Calculated properties

SOGGA predicts that the (110) surface of MnRuNiAl (F-43m) (4.1 Å film) (remark: doubtful: it includes the strain energy of another functional's geometry) has a surface energy of 2.46 J/m². GAM predicts that Pb replacing Si (Pb_Si) (site 2 of 2) in SnSiGe2 (P-4m2, no. 115) (sublattice concentration 1/6) (remark: doubtful: it includes the strain energy of another functional's geometry) has a substitution energy of 0.67 eV. r2SCAN meta-GGA predicts that the (0 0 1) face of Sn4S5 (tin sulfide) (I4/m, no. 87) (film thickness 8.3 Å) has a density of states within about 0.2 eV of the Fermi level of 0.450 states/eV per atom. GGA-PBEsol predicts that the (010) surface of BaMgO2 (Pnma) (5.2 Å film) has a mean distance to the nearest neighbour of 2.036 Å, a distance between the film's outermost nuclei of 3.586 Å and a shortest distance between two atoms of 1.832 Å. GGA-PBEsol predicts that a neutral Ge-on-Au antisite (Ge_Au) in CaAuZn2Ge (calcium gold zinc germanide) (I4mm, no. 107) (25 atoms/cell) has a density of states within about 0.4 eV of the Fermi level of 0.312 states/eV per atom. HSE06 hybrid DFT predicts that Cd3ZnSTe3 (Amm2, no. 38) has a calculated widest gap near the Fermi level of 0.835 eV and a calculated gap between filled and empty levels of 0.835 eV. r2SCAN meta-GGA predicts that Hg substituting for In in TlSe-type KInS2 (I4/mcm) (1 in 8) has a calculated widest gap near the Fermi level of 2.554 eV and a calculated gap between filled and empty levels of 0.000 eV. r2SCAN meta-GGA gives the (0 0 1) face of W2GeSi3 (P2_1/m, no. 11) (film thickness 7.9 Å) a density of states within about 0.2 eV of the Fermi level of 0.427 states/eV per atom. SevenNet-l3i5 (machine-learned potential) gives the (1 0 0) face of ScNb2Si2 (scandium niobium silicide) (P4/mbm, no. 127) (film thickness 10.3 Å) a surface energy of 1.98 J/m². MACE-MPA-0 (machine-learned potential) gives Ca2Ag intermetallic (I4/mmm, no. 139) (remark: without LO-TO splitting) a highest zone-center phonon frequency of 153 cm⁻¹. GGA-PBEsol predicts that MgAg2SiS4 (I-42m, no. 121) has a shear modulus (Hill average) of 18.05 GPa, a Young's modulus (Hill average) of 49.75 GPa, an elastic constant C11 of 84.10 GPa, an elastic constant C12 of 61.39 GPa, an elastic constant C13 of 59.28 GPa and an elastic constant C33 of 84.14 GPa. r2SCAN meta-GGA predicts that a neutral Co-on-In antisite (Co_In) in Y3Co3In intermetallic (Cmcm, no. 63) (42-atom supercell, referenced to the pure elements) has a formation energy of 0.61 eV. LDA+U predicts that a sheet of PuBr3 (Cmcm) (1 layer) has an electron affinity of 4.89 eV. HSE06 hybrid DFT predicts that Ti6WO12 (R-3) has a largest spin moment on one atom of 1.015 μB. When La2CN3Cl (Cmmm) is measured, a = 9.634, b = 13.391, c = 3.957 Å (293 K, diffraction, on the paper's own axes). r2SCAN meta-GGA predicts that La2CN3Cl (Cmmm, no. 65) has a lattice constant a of 9.630 Å, a lattice constant b of 13.45 Å and a lattice constant c of 3.946 Å. GGA-PBEsol predicts that the (1 1 0) face of CsUAgSe3 (cesium uranium silver selenide) (Cmcm, no. 63) (film thickness 4.0 Å) has a mean distance to the nearest neighbour of 2.678 Å, a distance between the film's outermost nuclei of 2.590 Å and a shortest distance between two atoms of 2.475 Å. BEEF-vdW predicts that Mn replacing Cr (Mn_Cr) in Cr2Hf2C3 (chromium hafnium carbide) (P-1, no. 2) (sublattice concentration 1/10) has a density of states within about 0.4 eV of the Fermi level of 0.564 states/eV per atom, a spin polarisation near the Fermi level of -0.94 %, a net spin moment of the cell of 0.922 μB and a largest spin moment on one atom of 0.919 μB. r2SCAN+D3(BJ)+SOC gives the (1 1 0) face of Ti2GeSi3 (Pmm2, no. 25) (film thickness 9.0 Å) a work function of 3.95 eV. Measurements on Ta2SnO6 (Cc) find a volume of 12.85 Å³/atom (diffraction). BLYP gives Ta2SnO6 (tantalum tin oxide) (C2/m, no. 12) a volume of 15.4 Å³ per atom. GGA-PBEsol predicts that the (11-20) surface of RhCo2Ni (P3m1) (6.4 Å film) has a surface energy of 2.74 J/m². HSE06 hybrid DFT gives In replacing Ti (In_Ti) in Ti2Pd3 intermetallic (C2/m, no. 12) (sublattice concentration 1/12) (remark: doubtful) a substitution energy of -0.18 eV. r2SCAN meta-GGA predicts that a neutral Y-site vacancy (V_Y) in YPd5Te (yttrium palladium telluride) (P4/mmm, no. 123) (28 atoms/cell) has a mean outward shift of the defect site's first shell of neighbours of -0.072 Å and a largest shift of a host atom of 0.090 Å. HSE06 hybrid DFT predicts that Ti replacing Si (Ti_Si) in nickel orthosilicate spinel (sublattice concentration 1/4) has a lattice constant a of 8.121 Å, a mean distance from the doped site to its 4 nearest neighbours of 1.819 Å and a change in volume per atom of 2.791 %. vdW-DF3-opt2 predicts that a (010) slab of CrRh2 intermetallic (thickness ≈ 14 Å, indexed as {10-10} in the underlying hexagonal cell) has a density of states within about 0.2 eV of the Fermi level of 1.341 states/eV per atom. vdW-DF3-opt2 gives Sc3PTe (P-1, no. 2) a density of states within about 0.4 eV of the Fermi level of 0.834 states/eV per atom. GGA-PBEsol predicts that V substituting for Nb in a sheet of NbOBr2 (1 in 8) has a substitution energy of 0.78 eV. OFR2 predicts that Ca2PtAu intermetallic (P4/mmm, no. 123) (remark: doubtful: it includes the strain energy of another functional's geometry) has a formation energy of -0.81 eV per atom. GGA-PBEsol gives a neutral C interstitial (C_i) in Hf2Ta2C3N (Pmmm, no. 47) (32-atom supercell, referenced to the pure elements) a formation energy of 4.11 eV. GGA-PBEsol predicts that N substituting for S (5-fold site) in SnGe3S2Te2 (Pm) (1 in 8) has a substitution energy of 1.76 eV. DFT-LDA gives a neutral Te-on-Se antisite (Te_Se) in Y2TeSe (P6_3/mmc, no. 194) (32 atoms/cell) a density of states within about 0.4 eV of the Fermi level of 0.376 states/eV per atom. N12-SX gives a neutral Cl-site vacancy (V_Cl) in a sheet of cobalt(III) chloride (32 atoms/cell) a net spin moment of the cell of 3 μB. GGA-PBEsol predicts that Se replacing S (Se_S) in Cu3AsS4 (P-43m, no. 215) (sublattice concentration 1/16) has a density of states within about 0.4 eV of the Fermi level of 0.389 states/eV per atom.